| compound | symmetry | system | theory | volume [Å³/atom] | observed |
|---|---|---|---|---|---|
| TaNbMo<sub>2</sub> | Pmmm | (010) plane strained biaxially by -2% | r²SCAN | 16.4 | - |
| NbCr<sub>3</sub>Al<sub>2</sub>C<sub>2</sub> | P3m1 | - | HSE | 11.6 | - |
| LaNiRhSn2 | P4/nmm | -3% biaxial strain in the (001) plane | PET-OMat-S (machine-learned potential) | 20.7 | - |
| dimanganese nitride | P6<sub>3</sub>/mmc | - | GGA-PBEsol | 8.5 | - |
| Ba<sub>2</sub>Mo<sub>3</sub>O<sub>8</sub> | C2/m | - | r²SCAN | 15.7 | - |
| K4Na2SbBi | P-6m2 | -3.6% uniaxial strain along [1-100] | PET-MAD-S 1.6 (machine-learned potential) | 38.0 | - |
| Mg<sub>2</sub>Ag<sub>3</sub>Cd<sub>3</sub> | P-6m2 | under uniaxial strain of +1.6% in the [1-100] direction | PET-OMAD-S (machine-learned potential) | 18.5 | - |
| Cu<sub>6</sub>GeWSe<sub>8</sub> | F-43m | - | PET-OMAD-S (machine-learned potential) | 21.1 | - |
| Cr<sub>6</sub>AlP | Pm-3 | - | HSE | 11.1 | - |
| Ag<sub>3</sub>AsO<sub>3</sub> | R3c | (0001) plane strained biaxially by +1.5% | DFT-LDA | 13.5 | - |
| Ca<sub>2</sub>SiTe<sub>4</sub> | Cmmm | - | GGA-PBEsol | 33.0 | - |
| La<sub>12</sub>Pb<sub>3</sub>Al | P4/mmm | - | PET-MAD-S 1.6 (machine-learned potential) | 32.9 | - |
| chalcopyrite copper gallium sulfide | - | under uniaxial strain of -1% in the [110] direction | HSE | 18.8 | unstrained CuGaS2 (I-42d): volume = 18.75 Å³/atom (diffraction) |
| LuPdAl | Pnma | under uniaxial strain of -3% in the [001] direction | HSE | 19.0 | - |
| AgHgPS<sub>2</sub>O<sub>2</sub> | C2 | - | GGA-PBEsol | 19.3 | - |
| Sr<sub>4</sub>N<sub>4</sub>ClF | C2 | - | GGA-PBEsol | 18.4 | - |